First-principles data

Within PBEsol0, GaSc₂N₃ in P-3m1, no. 164 (+2.4% biaxial strain in the (0001) plane, other dimensions held) is found to have a calculated electronic band gap of 2.5 eV. SnSi3 in R3m (+0.5% uniaxial strain along [11-20]) was studied in HSE, where its calculated electronic band gap equals 0.6 eV. Within LAK, Mn3Si in Pm-3m is found to have a calculated electronic band gap of 0.0 eV. As measured, Mn3Si (Fm-3m) has a band gap of 0 eV (a metal, no gap). Within GFN1-xTB (tight binding), Ge₃Si in P-4m2, no. 115 (-3% biaxial strain in the (100) plane) is found to have a calculated electronic band gap of 0.0 eV. Within GW (G0W0@PBEsol), Al₃Ga₂InN₆ in Cm, no. 8 is found to have a calculated electronic band gap of 3.7 eV. Al3As2Sb in Imm2 (+1.12% shear strain between [100] and [001]) was studied in B3LYP, where its calculated electronic band gap equals 2.5 eV. SnSi₃O₈ in P3, no. 143 (at 1.5 GPa) was studied in HSE06@PBE, where its calculated electronic band gap equals 5.4 eV. Within PBE+D3(BJ), ZnMgNI in R3m, no. 160 is found to have a calculated electronic band gap of 0.0 eV. lead zirconate titanate 50/50 in Pmm2, no. 25 was studied in HSE, where its calculated electronic band gap equals 3.6 eV. La3Si2N3O4 in I-4m2 was studied in GGA-PBE, where its calculated electronic band gap equals 1.2 eV. A 2D slab of Sb₄SeTe₅ was studied in PBE0@PBE, where its calculated electronic band gap equals 1.5 eV. Within DFT-LDA, K2AgI3 in P-3m1 is found to have a calculated electronic band gap of 2.4 eV. thortveitite-type cadmium diarsenate (+0.75% biaxial strain in the (001) plane) was studied in DFT-LDA, where its calculated electronic band gap equals 1.6 eV. GeSi₃O₈ in Immm, no. 71 was studied in GGA-PBEsol, where its calculated electronic band gap equals 3.8 eV. Within r²SCAN, a 2D slab of zirconium silicon telluride is found to have a calculated electronic band gap of 0.0 eV. tsumoite (bismuth monotelluride) was studied in rVV10, where its calculated electronic band gap equals 0.0 eV.